DFT results

PbCl2-type calcium difluoride, (010) facet, 5.5 Å film by DFT-PBE -> surface energy γ 0.48 J/m² [experimental value: CaF2 (fluorite, Fm-3m): surface energy 0.45 J/m² (controlled cleavage)]
In2GaS4 [P3m1], sheet, 1 layer by DFT (LDA) -> density of states within about 0.2 eV of the Fermi energy 0.419 states/eV per atom
Nb$_3$As$_3$I$_2$Br [Cm] by MACE-MPA-0 (machine-learned potential) -> Hill-averaged shear modulus G$_H$ 13.85 GPa, Hill-averaged Young's modulus 35.78 GPa, maximum zone-centre vibrational frequency of the computational cell 200.5 cm⁻¹
Ba$_3$ZrTi$_2$O$_9$ [Cmm2], neutral vacant O site (VO) (next to 1 Ti), 30-atom cell by DFT-PBE (remark: doubtful: the moment doesn't fit the electron count, so bands are partly filled on this k-mesh) -> net spin magnetic moment per cell 1.771 μ_B, largest on-site spin moment 0.592 μ_B
Al3BN4 [Cmc21] by DFT-PBEsol -> theoretical widest gap in the density of states around E$_F$ 3.617 eV, theoretical HOMO-LUMO gap 3.617 eV
ordered Al$_{1.5}$In$_{0.5}$O$_3$ [R3], neutral Al self-interstitial (Al$_{\mathrm{i}}$), 40-atom cell by RPBE (remark: doubtful) -> net spin magnetic moment per cell 0.213 μ_B, largest on-site spin moment 0.015 μ_B
rock-salt LaSb [Fm-3m], (001) surface, 13.1 Å film by DFT-PBEsol (remark: doubtful) -> density of states within about 0.2 eV of the Fermi energy 0.112 states/eV per atom
Nb$_2$CN [C2/m], (100) facet, 20.0 Å film by PET-OMat-S (machine-learned potential) -> surface energy γ 1.08 J/m²
In$_2$Al$_3$B$_3$N$_8$ [Pm] by DFT-PBEsol -> direction-averaged optical dielectric constant 5.924, isotropically averaged refractive index n(λ → ∞) 2.434
CuTlSe$_2$ [I$\bar{4}$2d], (110) facet, 8.3 Å film by DFT-PBEsol -> EA 4.75 eV
monoclinic lithium metazirconate, (010) facet, 13.6 Å film by DFT-r2SCAN -> E$_{vac}$ − E$_{VBM}$ 5.61 eV
Ni$_3$Al$_4$ [C2/m], (110) facet, 7.2 Å film by DFT-PBE -> E$_{vac}$ − E$_F$ 4.22 eV
ordered InI$_{0.25}$Cl$_{0.75}$, two-dimensional crystal by DFT-PBE (remark: doubtful) -> EA 2.77 eV
HfZrTi$_2$O$_8$ [Cm], neutral vacant O site (VO) (site 2 of 8), 36-atom cell, from the pure elements by DFT-PBEsol -> formation energy E$_f$ 5.73 eV
ScGaAlInO$_6$ [R3] by SevenNet-0 (machine-learned potential) -> elastic stiffness constant C$_{44}$ 45.26 GPa, maximum zone-centre vibrational frequency of the computational cell 614.0 cm⁻¹, mixing energy relative to ScGaAl$_2$O$_6$ and ScGaIn$_2$O$_6$ in the R3 structure 2.148 meV/atom, Poisson's ratio (Voigt–Reuss–Hill average) 0.293, longitudinal wave speed c$_L$ in a polycrystal 6.616 km s⁻¹, speed of sound (shear waves, polycrystal) 3.581 km s⁻¹
CSi2O6 [C2], neutral Si vacancy, 36-atom cell, from the pure elements by DFT-PBEsol -> formation energy E$_f$ 14.77 eV
body-centered cubic tantalum metal, (001) facet, 5.0 Å film by revPBE+SOC -> density of states within about 0.2 eV of the Fermi energy 0.845 states/eV per atom
perovskite CaNiH$_3$ by DFT-PBEsol -> cell volume per atom 8.4 Å^3/atom [experimental value: volume 8.96 Å³/atom (diffraction)]
boron monoarsenide (BAs) [P6$_3$/mmc], two-dimensional crystal, 1 layer by DFT-r2SCAN -> E$_{vac}$ − E$_{VBM}$ 5.13 eV
Ag [R-3m], (0001) surface, 4.7 Å film by DFT-PBEsol -> surface energy γ 0.99 J/m² [experimental value: Ag (Fm-3m): mean surface energy 1.14 J/m² (crystal-vapor)]
Sb$_2$SeTe$_2$, neutral vacant Sb site (VSb) in a sheet, 35-atom cell by DFT-PBEsol -> largest on-site spin moment 0.055 μ_B
ordered TiSi$_{0.5}$Ge$_{0.5}$ [C2/m], (010) facet, 3.6 Å film by revPBE -> E$_{vac}$ − E$_F$ 3.68 eV
ordered TaAs$_{0.5}$P$_{0.5}$ [Imm2], Nb substituting for Ta (NbTa) (next to 2 As and 4 P), 25% Nb by DFT-PBE -> density of states within about 0.4 eV of the Fermi energy 0.205 states/eV per atom
SrCa$_2$F$_6$ [I4/mmm], (100) facet, 5.9 Å film by PET-MAD-S 1.6 (machine-learned potential) -> surface energy γ 0.74 J/m²